Calculated properties

Compound, Symmetry, System, experiment, Functional, Remark, Result
Sb2FeAlO6, "C2/m, No. 12", -, -, LAK, doubtful, magnetization M 0.25 μB/atom
In4AlP5, Cm, "-2.25% uniaxial strain along [010], other dimensions held", -, DFT-PBEsol, -, hole effective mass (harmonic mean over directions) 0.187 m₀; strain-induced change in total energy 4.975 meV atom⁻¹; axial stress under uniaxial loading (tensile positive) -2.925 GPa
BaSrTi2O6, Amm2, -, -, PBE+U, -, electron band mass 0.72 m₀
Fe3Co2Cu7 intermetallic, "P-4m2, No. 115", at p = 4 GPa, -, DFT-PBEsol, -, unit-cell parameter a 3.567 Å; lattice constant c 10.45 Å; density 9.120 g cm⁻³; average nearest-neighbour interatomic distance 2.464 Å; shortest Co–neighbor distance in the first coordination shell 2.437 Å; longest center-to-vertex distance in the Co coordination polyhedron 2.522 Å
ThGeO4, I41/a, -1.5% biaxial strain in the (001) plane, -, DFT-PBEsol, doubtful, hole effective mass (harmonic mean over directions) 1.519 m₀
ordered ZnTe0.75S0.25, "Cm, No. 8", "uniaxial strain ∥ [010]: +3%, transverse dimensions constant", -, DFT-PBEsol, -, hole effective mass (harmonic mean over directions) 0.223 m₀; strain-induced change in total energy 5.735 meV atom⁻¹; axial stress under uniaxial loading (tensile positive) 2.478 GPa
ordered Sn0.5Si0.5S2, "C2, No. 5", -, -, SCAN, -, electron band mass 0.73 m₀
Pd8In3Bi, P-6m2, -, -, vdW-DF-C09, -, volume per atom 17.0 Å3/atom
zinc blende carborundum, -, -, "band gap 2.2 eV (β (cubic, diamond-type))", DFT-r2SCAN, -, computed band-gap energy 1.73 eV
ordered Cd0.5Zn0.5S0.5Se0.5, "P3m1, No. 156", -, -, DFT-PBE, -, volume per atom 24.8 Å3/atom
zirconium(IV) selenide, "P63/mmc, No. 194", -, ZrSe2 (P-3m1): smallest direct gap 1.61 eV, r2SCAN+D3(BJ), doubtful: the gap is so narrow that the bands may be crossed or inverted, computed minimum direct energy gap 0.964 eV
Co, Fm-3m, -1.2% biaxial strain in the (001) plane, "unstrained Co (fcc, Fm-3m): saturation moment per atom 1.7 μB (approximate value)", DFT-r2SCAN, -, magnetization M 1.84 μB/atom